CuRu2Ti3 (space group I4/mmm, no. 139), I4/mmm site ordering, fraction of unlike pairs = 56%; GGA-PBEsol; mean atomic volume: 14.1 Å³ per atom
BiF6Ti (space group R-3, no. 148), +0.75% [0001] uniaxial strain; PET-OMat-S (machine-learned potential) (remark: doubtful: it relaxed to a cell whose proportions differ from the given one's by over 8%); mean atomic volume: 18.2 Å³ per atom
CoPtNi6 (space group P-6m2); rMS-RPBEl; mean atomic volume: 11.3 Å³ per atom
Hf2MoSe4Te2 (space group P-6m2, no. 187); r²SCAN+rVV10; mean atomic volume: 26.0 Å³ per atom
MoNb2TaW4 (space group C2/m, no. 12); r²SCAN; mean atomic volume: 16.5 Å³ per atom
Al2Ti5V (space group R-3m, no. 166); GGA-PBEsol; mean atomic volume: 15.8 Å³ per atom
cubic double perovskite Ba2O6UZn; MACE-MPA-0 (machine-learned potential); mean atomic volume: 15.4 Å³ per atom
Pt5Cu (space group P4/mmm); PET-OMat-S (machine-learned potential); mean atomic volume: 15.0 Å³ per atom
Li3NbS2Se2 (space group Cmm2, no. 35); GGA-PBEsol; mean atomic volume: 28.4 Å³ per atom
Pt3Ni4 (space group Immm), spins alternating (110) planes; GGA-PBEsol; mean atomic volume: 12.4 Å³ per atom
In2STe2 (space group Imm2); r²SCAN; mean atomic volume: 34.0 Å³ per atom
BeSe2 (space group Pnnm, no. 58), P = 4 GPa; HSE06; mean atomic volume: 16.7 Å³ per atom
Al3Cd2Rh (space group R-3m, no. 166), P = 10 GPa; HSE06; mean atomic volume: 15.8 Å³ per atom
Ag2InSbSe4 (space group Ama2, no. 40); GGA-PBEsol; mean atomic volume: 27.9 Å³ per atom
BaCa4O6Sr (space group C2/m, no. 12); PET-OMat-S (machine-learned potential); mean atomic volume: 16.0 Å³ per atom
bct Sn (space group I4/mmm, no. 139); MACE-MPA-0 (machine-learned potential); mean atomic volume: 27.4 Å³ per atom [experiment: volume = 29.51 Å³/atom (diffraction)]
COS (space group R3m); LDA; mean atomic volume: 17.8 Å³ per atom
In6LaNi3Pt (space group Amm2, no. 38); SevenNet-0 (machine-learned potential); mean atomic volume: 19.8 Å³ per atom
GaI4Na3 (space group I4/mmm, no. 139), -3% [110] uniaxial strain; r²SCAN; mean atomic volume: 33.8 Å³ per atom
MoCo3 (space group P-6m2); rVV10; mean atomic volume: 12.4 Å³ per atom [experiment: MoCo3 (P63/mmc): volume = 11.69 Å³/atom (diffraction)]
Ta4SnC2Se (space group P-6m2); rMS-RPBEl; mean atomic volume: 15.1 Å³ per atom
SnV2W3 (space group Cmmm, no. 65); SG4; mean atomic volume: 15.4 Å³ per atom
Ir8Li3ZnGe4 (space group I4/mmm); HSE06; mean atomic volume: 13.1 Å³ per atom
Ni7Rh (space group Fm-3m, no. 225), under biaxial strain of -1.6% in the (001) plane; GGA-PBEsol; mean atomic volume: 10.7 Å³ per atom
Y2MnZrS6 (space group R3), -0.8% biaxial strain in the (10-10) plane; r²SCAN; mean atomic volume: 22.8 Å³ per atom
As3SnZn2 (space group Cm, no. 8), Imm2 ordering; MACE-MPA-0 (machine-learned potential); mean atomic volume: 25.4 Å³ per atom
NiP2RuTi2 (space group I-42d, no. 122); r²SCAN; mean atomic volume: 14.7 Å³ per atom
cubic perovskite F3KNi; GGA-PBEsol; mean atomic volume: 12.6 Å³ per atom
CH2ClI (space group Pna2_1, no. 33), under biaxial strain of +0.5% in the (001) plane; PET-OMat-S+D3(BJ) (machine-learned potential); mean atomic volume: 19.4 Å³ per atom [experiment: unstrained CH2ClI (Pna21): volume = 20.71 Å³/atom (180 K, diffraction)]
InS (space group Fm-3m, no. 225), P = 1.5 GPa; r²SCAN; mean atomic volume: 21.9 Å³ per atom [experiment: InS (Pnnm) at ambient pressure: volume = 23.29 Å³/atom (diffraction)]
La7O12Y (space group Pm, no. 6), P = 6 GPa; GGA-PBEsol; mean atomic volume: 14.4 Å³ per atom
C4H12Br6O4Ta2 (space group P-1, no. 2), under biaxial strain of -4.5% in the (001) plane; rVV10; mean atomic volume: 13.7 Å³ per atom [experiment: unstrained C4H12Br6O4Ta2 (P-1): volume = 14.38 Å³/atom (100 K, diffraction)]